| Compound | Symmetry | Case | expt. | Method | Remark | Result |
|---|---|---|---|---|---|---|
| In3AlN3As | Cm | - | - | PET-OMat-S (machine-learned potential) | - | lowest optical phonon at the zone centre (negative if imaginary) 86.43 cm⁻¹ |
| strontium zincate (SrZnO2) | R-3m | under biaxial strain of +1% in the (10-10) plane | - | r²SCAN | - | static permittivity 6.7 |
| HfTi3C4 | Pm-3m | - | - | PET-OMat-S (machine-learned potential) | - | volume 10.9 Å³ per atom |
| TaNbB4 | Pmmm | 1 + 1 superlattice | - | PBEsol+DMFT | - | largest lasting moment of a d shell in the paramagnet 0.069 μB; largest instantaneous moment of a d shell 1.677 μB; mass enhancement of the quasiparticles 1.037 |
| bismuth orthoniobate (BiNbO4) | Cmc21 | +2% biaxial (001) strain at constant perpendicular cell length | unstrained BiNbO4 (P-1): band gap = 3.36 eV (powder, diffuse reflectance) | HSE06 | - | theoretical smallest direct gap 3.909 eV |
| Na2Li4AcScP4 | C2/m | - | - | HSE06 | - | density 3.561 g/cm³; mean distance to the nearest neighbour 2.594 Å; lattice constant a 15.80 Å; lattice constant b 4.243 Å; lattice constant c 7.368 Å; β of the conventional cell 117.5 ° |
| MgZn2P2 | P-3m1 | - | - | MS2 | - | theoretical smallest direct gap 1.624 eV |
| Ag2Ga2SSe3 | C2 | under biaxial strain of +1.6% in the (001) plane | - | SevenNet-0 (machine-learned potential) | without LO-TO splitting | top optical phonon 285 cm⁻¹ |
| LiCuGa2S4 | I-4 | - | - | SevenNet-0 (machine-learned potential) | - | energy of formation -0.81 eV per atom |
| Cs2KSc3Te6 | C2/m | - | - | TASK | doubtful | mean electron mass 0.79 electron masses |
| monoclinic hafnium dioxide | - | +2% axial strain in the [001] direction | unstrained HfO2 (monoclinic, P21/c): smallest direct gap = 5.61 eV (powder, 300 K, diffuse reflectance) | GW (G0W0 from HSE06) | - | theoretical smallest direct gap 6.298 eV |
| Ga3SeS | P2/m | - | - | r²SCAN | - | energy of formation -0.34 eV per atom |